Calculated properties

NbTiSi4 (space group F222) by optB88-vdW (remark: doubtful: it includes the strain energy of another functional's geometry) -> ΔE<sub>f</sub> -0.41 eV per atom
ordered Si<sub>0.5</sub>Ge<sub>0.25</sub>Sn<sub>0.25</sub> (space group P-6m2), +2.4% biaxial strain in the (0001) plane by PBEsol -> D(E) averaged from about 0.2 eV below to about 0.2 eV above E<sub>F</sub> 0.138 states/eV per atom, strain energy E<sub>s</sub> 12.65 meV atom⁻¹, mean in-plane stress σ<sub>∥</sub> (positive = tensile) 3.434 GPa
Ta3Nb3Sn2 (space group Pmm2) by TPSS -> D(E) averaged from about 0.2 eV below to about 0.2 eV above E<sub>F</sub> 1.141 states/eV per atom
In3GaSe3S (space group P3m1) by PBE+D3(BJ) (remark: without LO-TO splitting) -> highest optical phonon frequency at Γ 275 1/cm
Cu2ZnSnO4 (space group P4mm) by LDA (remark: doubtful: it includes the strain energy of another functional's geometry) -> ΔE<sub>f</sub> -0.94 eV per atom
Co<sub>3</sub>Fe (space group Pm-3m) by SCAN -> ΔE<sub>f</sub> -0.07 eV per atom
Au<sub>3</sub>CsO<sub>2</sub> (space group P-3m1) by PBE (remark: without LO-TO splitting) -> highest optical phonon frequency at Γ 500 1/cm
GaAlP2 (space group R3m) by PET-MAD-S 1.6 (machine-learned potential) -> K<sub>0</sub> 80 GPa
CdFeOS (space group R3m), -0.5% uniaxial strain along [0001] by optB88-vdW -> magnetization M 0.94 Bohr magnetons per atom
cadmium metagermanate (space group R-3c), +2% biaxial strain in the (0001) plane by MACE-MPA-0 (machine-learned potential) -> cell volume per atom 11.1 Å^3/atom [measured: unstrained CdGeO3 (C2/c): volume 13.41 Å³/atom (diffraction)]
Mn4InAlC2 (space group P-6m2) by PBE -> cell volume per atom 12.0 Å^3/atom
NiMn2SnO6 (space group R3), +3% biaxial strain in the (0001) plane, other dimensions held by PBE -> max. atomic spin moment m<sub>s</sub> 4.043 Bohr magnetons, mean in-plane stress σ<sub>∥</sub> (positive = tensile) 10.76 GPa